Crystal	Symmetry	Case	Method	Result	experiment
NiCo2	P-3m1	-	DFT (PBEsol)	formation energy per atom 0.0 eV per atom	-
AlGaY2P4	Cm	-	DFT (PBEsol)	average P-site bond length (first coordination sphere) 2.529 Å	-
GaIn3P4	P-43m	-2% uniaxial strain along [110]	MACE-MPA-0+D3(BJ) (machine-learned potential)	E_strain 2.833 meV/atom; applied uniaxial stress (σ > 0 for tension) -1.875 GPa	-
paraelectric lithium niobate	-	at 4 GPa	DFT (PBE)	conduction-band effective mass 0.58 m_0	-
molybdenum disulfide	-	atomically thin sheet	revPBE+SOC	softest optical mode frequency at q = 0 (negative if unstable) 272.8 cm⁻¹	-
Co2TiZrAs2	P-4m2	-	DFT-LDA	atomic volume 15 Å^3/atom	-
BST50	Amm2	on the lattice of BaSrHf2O6	DFT (PBEsol)	⟨dNN⟩ 2.044 Å; average Ti-site bond length (6 nearest neighbors) 2.077 Å	-
cubic perovskite potassium niobate	-	+2.25% biaxial strain in the (001) plane	PET-OMAD-S (machine-learned potential)	atomic volume 13 Å^3/atom	unstrained KNbO3 (P4mm): volume 12.98 Å³/atom (diffraction)
Au2Ga2SbBi3	Pm	-	MACE-MPA-0 (machine-learned potential)	formation energy per atom 0.0 eV per atom	-
Ni2Ca2SiO7	P-42_1m	-	PBE+U	magnetization M 0.0 μB per atom	-
SnIn4	C2/m	-0.75% biaxial strain in the (001) plane	DFT (PBE)	longest In bond length in the first coordination shell 3.627 Å; strain perpendicular to the (001) plane 0.405 %	-
AlInSb2	Cm	+2% uniaxial strain along [001]	HSE06@PBE	theoretical bandgap 1.1 eV	-
bismuth telluroiodide	-	atomically thin sheet, +1% biaxial strain in its plane	r2SCAN meta-GGA	softest optical mode frequency at q = 0 (negative if unstable) 58.76 cm⁻¹	-
rhombohedral indium oxide	-	-	DFT (PBE)	mass density 7.000 g/cm3; ⟨dNN⟩ 2.152 Å; cell parameter a 5.566 Å; unit-cell edge length c 14.73 Å; minimum In–neighbor distance d_min 2.152 Å	density 7.311 g/cm³ (hexagonal), a = 5.49, c = 14.52 Å (corundum type)
Al2YLaO6	R32	+2.4% biaxial strain in the (0001) plane	PW91	conduction-band effective mass 1.58 m_0	-
SrMg2N2	P-3m1	-3.6% biaxial strain in the (0001) plane	DFT (PBEsol)	theoretical bandgap 1.7 eV	-